Task: estimate the DFT-PBEsol result for vacancy-ordered double perovskite Rb2PdCl6 in Fm-3m.
Answer: mean atomic volume 27 Å³ per atom
Measurements on it find a volume of 27.69 Å³/atom (diffraction).